compound	space group	system	theory	result	experimental value
Cu3Zn(P2O7)2	P2_1/c	-	HSE	maximum absolute local magnetic moment on Cu (atomic-sphere integration) 0.80 μB	-
lithium aluminum bromide	P-42c	-	r²SCAN+rVV10	principal component of the electric field gradient at the lithium site -0.009 ×10²¹ V/m²; asymmetry parameter η of the Li EFG tensor 0.00; unsigned quadrupole coupling constant (QCC) of Li 0.0084 MHz; highest ν_NQR(Li) 0.0042 MHz; principal component of the electric field gradient at the aluminum site -0.12 ×10²¹ V/m²; asymmetry parameter η of the Al EFG tensor 0.54	-
ScVO2Br2	Pmm2	-	r²SCAN+U+rVV10	principal component of the electric field gradient at the scandium site -3.73 ×10²¹ V/m²; asymmetry parameter η of the Sc EFG tensor 0.39; unsigned quadrupole coupling constant (QCC) of Sc 19.9 MHz; highest ν_NQR(Sc) 4.19 MHz; principal component of the electric field gradient at the vanadium site -6.30 ×10²¹ V/m²; asymmetry parameter η of the V EFG tensor 0.56	-
RbAuPSeS2	C2/m	-	r²SCAN+rVV10	E_hull 2 meV atom⁻¹; crystal binding energy relative to isolated atoms 3.50 eV atom⁻¹; ρ 4.90 g/cm³; DFT+SOC formation energy -0.651 eV atom⁻¹	-
Sr2Fe2Ge2N	C2/m	-	r²SCAN	average iron spin moment with its induced spin polarisation included 2.73 μB	-
LiMn3Cl8	C2/m	-	r²SCAN+U+rVV10	mean Bader charge on lithium atoms 0.91 e; mean Bader charge on manganese atoms 1.50 e; mean Bader charge on chlorine atoms -0.68 e	-
AcHF4	Cmcm	-	r²SCAN shifted to the HSE06 gap	long-wavelength index of refraction 1.45; ion-clamped dielectric constant 2.11; refractive index n (λ = 589 nm) 1.46; optical birefringence (λ → ∞) 0.009; birefringence at a wavelength of 589 nm 0.009; V-number 100	-
Gd6BiO12	R-3	-	r²SCAN	elastic constant C11 226 GPa; elastic constant C12 127 GPa; elastic constant C13 92.6 GPa; elastic constant C33 251 GPa; elastic constant C44 51.5 GPa; elastic constant C14 1.5 GPa	-
C5H10Cl2CuN4	P-1	-	r²SCAN+rVV10	dNN(C–H) 1.07 Å; shortest N–N bond length 1.31 Å; dNN(C–N) 1.32 Å; dNN(Cu–N) 1.99 Å; dNN(Cu–Cl) 2.27 Å	-
Ca2Au4Al3Sn	P-4m2	119Sn Mössbauer spectrum	r²SCAN	isomeric shift of Sn referred to CaSnO3 or SnO2 1.71 mm/s; Sn quadrupole splitting 0.42 mm/s; principal component of the electric field gradient at the tin site -5.03 ×10²¹ V/m²; asymmetry parameter η of the Sn EFG tensor 0.00	-
C7H6Cu2I2N2	P2_1/c	-	r²SCAN+rVV10 shifted to the HSE06 gap	index of refraction along b at a wavelength of 589 nm 1.98; refractive index at 589 nm for light polarized along c 2.03; index of refraction for 589 nm light polarized perpendicular to the bc-plane 2.18	-
BaPdPt2Si2	P-3m1	-	r²SCAN	L* (CIELAB colour) 80; a* coordinate in CIELAB color space -3; b* value 18; CIE 1976 a,b chroma 19	-
Nb9O21(PO4)	C2	-	r²SCAN	principal component of the electric field gradient at the phosphorus site 1.78 ×10²¹ V/m²; asymmetry parameter η of the P EFG tensor 0.00	-
SrCaCu2O4	I4/mmm	-	r²SCAN+U	principal component of the electric field gradient at the strontium site -5.03 ×10²¹ V/m²; asymmetry parameter η of the Sr EFG tensor 0.00; unsigned quadrupole coupling constant (QCC) of Sr 37.1 MHz; highest ν_NQR(Sr) 6.19 MHz; principal component of the electric field gradient at the calcium site -1.51 ×10²¹ V/m²; asymmetry parameter η of the Ca EFG tensor 0.00	-
SrSbAs	P21/m	-	r²SCAN+rVV10	elastic constant C44 18.4 GPa; elastic constant C55 28.7 GPa; elastic constant C66 33.4 GPa; elastic constant C15 -5.9 GPa; elastic constant C25 -1.0 GPa; elastic constant C35 0.8 GPa	-
K2In2Te3	C2/m	-	r²SCAN+rVV10	shortest In–In bond length 2.77 Å; dNN(In–Te) 2.85 Å; dNN(K–Te) 3.51 Å	-
Ca2YSe3	P-3m1	-	r²SCAN+rVV10	ΔHf -2.2 eV atom⁻¹	-
RhIr2Zn8	Immm	-	r²SCAN	ρλ along the worst axis 37.7 ×10⁻¹⁶ Ω m²	-
Cs2SiTe2Se	C2/m	-	r²SCAN+rVV10	principal component of the electric field gradient at the silicon site -2.75 ×10²¹ V/m²; asymmetry parameter η of the Si EFG tensor 0.73; principal component of the electric field gradient at the selenium site -30.7 ×10²¹ V/m²; asymmetry parameter η of the Se EFG tensor 0.47	-
C6H10NNaO9S	P-1	-	r²SCAN+rVV10	cell volume per atom 9 Å^3/atom	volume 9.87 Å³/atom (296 K, diffraction)
Mn3SiS2F6	C2	-	r²SCAN+U	dNN(Si–F) 1.68 Å; dNN(Mn–F) 2.16 Å; dNN(Mn–S) 2.40 Å	-
Y2Ir4InSn3	P-4m2	-	r²SCAN	interband contribution to ε2 at 3 eV 12; interband contribution to ε2 at 5 eV 7.8	-
C16H14MnN8	P2_1/c	-	r²SCAN+rVV10	principal component of the electric field gradient at the manganese site 2.32 ×10²¹ V/m²; asymmetry parameter η of the Mn EFG tensor 0.49; unsigned quadrupole coupling constant (QCC) of Mn 18.5 MHz; highest ν_NQR(Mn) 5.33 MHz	-
Y5RuZn4	P4/mmm	99Ru Mössbauer spectrum	r²SCAN	Ru IS vs. Ru metal -0.11 mm/s; e²qQ for Ru 0.28 mm/s; principal component of the electric field gradient at the ruthenium site 3.56 ×10²¹ V/m²; asymmetry parameter η of the Ru EFG tensor 0.00	-
BaZn12	I4/mmm	-	r²SCAN	cell volume per atom 17 Å^3/atom	-
La3Al2Si2	C2/m	-	r²SCAN	average imaginary part of the interband relative permittivity (800–2500 nm) 31	-
V4O5F7	P1	-	r²SCAN+U	Curie-Weiss temperature θCW -20 K	-
Fr2MnI5	I4mm	-	r²SCAN+U+rVV10	theoretical direct gap Eg^dir 0.45 eV; theoretical band gap with SOC 0.10 eV	-
V4ZnAlN2	P-6m2	-	r²SCAN	electron occupation of the 2p subshell per nitrogen atom 4.1; centroid of the occupied N 2p PDOS (EF = 0) -6.45 eV	-
AgCuF4	I4/mcm	-	r²SCAN+U	cell volume per atom 12 Å^3/atom	-
Ti3Ni4Zn	R-3m	-	r²SCAN	Ti 3d PDOS at EF (states/eV/Ti atom) 1.09; Ni 3d PDOS at EF (states/eV/Ni atom) 0.54; Zn 3d PDOS at EF (states/eV/Zn atom) 0.011	-
TlRe3S4Cl2	P-1	-	r²SCAN+rVV10	dNN(Re–Cl) 2.39 Å; dNN(Re–S) 2.39 Å; dNN(Tl–Cl) 3.00 Å	-